First-principles data

TaSiC2 in P63mc, As substituting for C (next to 1 Si and 3 Ta), 1 in 16 by MS2 => N(E) within ~0.4 eV of EF 0.360 states/eV per atom
NiAs-type AlAs(11-20) surface, thickness t = 3.7 Å by DFT (PBEsol) => specific surface energy 0.38 J/m^2
ZnTe in F-43m by DFT (PBEsol) => computed bandgap 0.99 eV; vs measured: band gap 2.3 eV (bulk)
AuAg9In2 in #123, substitutional Pt on the Ag site (site 3 of 4), with 11.1% platinum by DFT-LDA => N(E) within ~0.4 eV of EF 0.320 states/eV per atom
LaMnRuSi2(100) surface in #119, thickness t = 8.1 Å by DFT (PBEsol) => specific surface energy 2.00 J/m^2
AuCuInSn in #156 by DFT (PBEsol) (remark: doubtful: the cell and its end members may not have kept one structure) => energy relative to the composition-weighted average of AuCuSn2 and AuCuIn2 in their P-3m1 forms -13.33 meV per atom
Sn4S5TeSe2, sheet by DFT (PBEsol) (remark: doubtful: it includes the strain energy of another functional's geometry) => mixing enthalpy ΔH_mix with respect to Sn4S5Se3 and Sn4S5Te3 in the same 2D structure 1.245 meV per atom
NaMo3Se3(0001) surface in #176, thickness t = 6.8 Å by DFT (PBE) => work function Φ 4.23 eV
SrZnOS in #63 by r2SCAN+D3(BJ) => electron band mass 0.41 mₑ
HfSn3Se6S2, sheet by DFT (PBEsol) (remark: doubtful: the cell and its end members may not have kept one structure) => mixing enthalpy ΔH_mix with respect to HfSn3Se8 and HfSn3S8 in the same 2D structure -0.682 meV per atom
HfGeTe4 in #36 by DFT (PBE) => lattice parameter a 4.021 Å, length of lattice vector b 16.97 Å, cell length c 11.07 Å, theoretical density 6.695 g/cm3, average distance from each atom to its closest neighbor 2.755 Å, shortest interatomic distance 2.711 Å; vs measured: a = 3.979, b = 15.953, c = 10.973 Å (290 K, diffraction, on the paper's own axes), density 7.35 g/cm³ (orthorhombic, 113 K, X-ray density)
TiClF in P63/mmc, (11-20) surface, 6.1 Å film by DFT-LDA => N(E) within ~0.2 eV of EF 0.858 states/eV per atom, spin polarisation in the vicinity of the Fermi level 17.77 %, largest local magnetic moment (spin contribution) 0.499 μ_B